Q: What does r²SCAN give for Lu2NS (R3m)?
A: The electron-phonon resistivity at 300 K is 44.3 μΩ cm.

Task: estimate the MACE-MPA-0 (machine-learned potential) result for orthorhombic AlNbO$_{4}$ (aluminium niobate) (Cmmm) (at the lattice parameters of TiNbO$_{4}$).
Answer: lowest zone-center optical phonon frequency (negative if imaginary) 60.50 cm⁻¹

Task: estimate the M06 result for trigonal Al$_{2}$Mg$_{2}$S$_{3}$Te$_{2}$ (P$\bar{3}$m1) (-2.4% (0001) biaxial strain, out-of-plane dimension fixed).
Answer: calculated lowest direct bandgap 4.391 eV

Q: What does DFT-LDA give for tetragonal CuMgRuZr (P4mm)?
A: The enthalpy of formation is -0.21 eV atom⁻¹.

Task: estimate the HSE result for tetragonal HfIr$_{2}$Ti (P4/mmm).
Answer: D(E) averaged from about 0.2 eV below to about 0.2 eV above E$_{F}$ 0.409 states/eV per atom and ⟨v$_{F}$⟩ 4.284 10⁵ m/s

Q: What does DFT-LDA give for trigonal SeTe$_{7}$Zn$_{8}$ (P3m1) (-3% biaxial strain parallel to (10$\bar{1}$0))?
A: The calculated electronic band gap is 0.69 eV.

Q: What does GGA-PBEsol give for orthorhombic AlCoMoRh$_{5}$ (Pmmm)?
A: The Debye temperature Θ$_{D}$ from the average sound velocity is 505.9 K.

Q: What does GGA-PBEsol give for Ag2HgGeS4 (I-42m) (-1% biaxial strain in the (001) plane)?
A: The volume per atom is 22.3 Å3/atom.

Q: What does DFT-LDA give for CdZn4SSe4 (I-4m2)?
A: The enthalpy of formation is -0.69 eV atom⁻¹.

Task: estimate the SCAN+rVV10 result for tetragonal Cu$_{2}$GaSi (P4/mmm) (at the lattice parameters of Ni$_{2}$GaSi).
Answer: D(E) averaged from about 0.2 eV below to about 0.2 eV above E$_{F}$ 0.363 states/eV per atom

Task: estimate the SevenNet-l3i5 (machine-learned potential) result for tetragonal Ir$_{3}$SrTi$_{2}$ (P4/mmm) (remark: without LO-TO splitting).
Answer: ω$_{max}$(Γ) 268 cm⁻¹

Task: estimate the GGA-PBEsol result for Fr2CuAgTiS4 (C222).
Answer: volume per atom 26.0 Å3/atom

Task: estimate the r2SCAN+D3(BJ) result for monoclinic O$_{8}$PtSe$_{2}$ (C2/m) (remark: doubtful: it relaxed to a cell whose proportions differ from the given one's by over 8%).
Answer: calculated electronic band gap 2.28 eV

Task: estimate the GGA-PBEsol result for CsYHgF6 (P312) (+2% uniaxial strain along [0001]) (remark: without LO-TO splitting).
Answer: ω$_{max}$(Γ) 440 cm⁻¹

Task: estimate the DFT-LDA result for monoclinic Cd$_{2}$Hg$_{2}$SSe$_{2}$Te (Pm).
Answer: enthalpy of formation -0.34 eV atom⁻¹

Task: estimate the MS2 result for AlB2-type vanadium diboride.
Answer: enthalpy of formation -0.69 eV atom⁻¹
Experimentally, it has a formation enthalpy of -203.7 kJ/mol (298 K, phase equilibria).

Q: What does r²SCAN give for hexagonal Mg$_{5}$Y (P6/mmm)?
A: The volume per atom is 25.0 Å3/atom.

Task: estimate the SevenNet-0 (machine-learned potential) result for B20 GeRu (-0.5% strain applied along the [110] axis).
Answer: E$_{strain}$ 0.024 meV per atom and applied uniaxial stress (σ > 0 for tension) -0.106 GPa

Q: What does rev-vdW-DF2 give for tetragonal GeHgIn$_{2}$Sr (I4mm) (-2.4% biaxial strain parallel to (110))?
A: The D(E) averaged from about 0.2 eV below to about 0.2 eV above E$_{F}$ is 0.310 states/eV per atom, the E$_{strain}$ is 5.158 meV per atom and the avg. in-plane stress (+ = tension) is -1.357 GPa.

Task: estimate the MACE-MPA-0 (machine-learned potential) result for CuAl3As2S2 (P-4m2).
Answer: polycrystalline shear modulus in the Voigt-Reuss-Hill approximation 30.99 GPa, Young's modulus (Voigt–Reuss–Hill average) 81.92 GPa, C$_{11}$ 129.2 GPa, C$_{12}$ 37.25 GPa, C$_{13}$ 64.47 GPa and C$_{33}$ 97.83 GPa

Task: estimate the GGA-PBEsol result for AlNiP (P4/nmm).
Answer: bulk modulus B$_{0}$ 142 GPa

Task: estimate the r²SCAN result for Rb2Cu2HfS4 (C222) (remark: doubtful).
Answer: harmonic mean of the directional hole effective masses 2.100 m_0

Task: estimate the PET-OMat-S (machine-learned potential) result for tetragonal AuCaGe$_{2}$Pd (I$\bar{4}$m2).
Answer: C$_{44}$ 22.22 GPa, ν (Hill average) 0.368, longitudinal sound velocity v$_{l}$ (polycrystalline) 3.647 km s⁻¹, v$_{t}$ (polycrystal) 1.667 km s⁻¹ and Debye temperature Θ$_{D}$ from the average sound velocity 205.5 K

Task: estimate the r²SCAN result for rhombohedral Al$_{3}$As$_{3}$Ga$_{4}$Sb$_{4}$ (R3m).
Answer: volumetric mass density 4.833 g/cm3, mean nearest-neighbor separation 2.541 Å, lattice constant a 4.207 Å, c 72.08 Å and avg. NN distance at the Sb site (4 neighbors) 2.619 Å

Q: What does r2SCAN+D3(BJ) give for monoclinic Ge$_{2}$SeTe$_{3}$ (Cm)?
A: The enthalpy of formation is -0.05 eV atom⁻¹.

Q: What does MACE-MPA-0 (machine-learned potential) give for orthorhombic C$_{2}$KN$_{2}$Na (Pmc2$_{1}$) (remark: doubtful: it relaxed to a cell whose proportions differ from the given one's by over 8%)?
A: The enthalpy of formation is -0.20 eV atom⁻¹.

Task: estimate the GGA-PBEsol result for orthorhombic F$_{5}$InSn (Immm).
Answer: static dielectric constant κ 10.9

Task: estimate the PET-OMat-S (machine-learned potential) result for tetragonal Mn$_{3}$Ni$_{2}$ (P4/mmm) (remark: doubtful: it relaxed to a cell whose proportions differ from the given one's by over 8%).
Answer: enthalpy of formation -0.03 eV atom⁻¹

Task: estimate the DFT-LDA result for triclinic Cl$_{3}$HgILi$_{2}$ (P1) (remark: doubtful).
Answer: harmonic mean of the directional hole effective masses 2.104 m_0

Q: What does SevenNet-0 (machine-learned potential) give for YNi4In (F-43m)?
A: The volume per atom is 14.6 Å3/atom.

Task: estimate the r²SCAN result for trigonal Ag$_{2}$CoInPd (P3m1) (+1.6% biaxial strain parallel to (0001)).
Answer: lattice constant a 4.354 Å, c 5.648 Å, volumetric mass density 8.881 g/cm3, mean nearest-neighbor separation 2.700 Å, shortest In–neighbor distance in the first coordination shell 2.808 Å and longest In–X distance (X = first-shell neighbor) 3.179 Å

Q: What does PBEsol0 give for tetragonal AgAs$_{2}$Se$_{2}$Tl$_{3}$ (P$\bar{4}$m2) (at the lattice parameters of AgIn$_{3}$As$_{2}$Se$_{2}$) (remark: doubtful: the run may have ended in a false, metastable or unconverged electronic or spin state)?
A: The calculated lowest direct bandgap is 0.701 eV.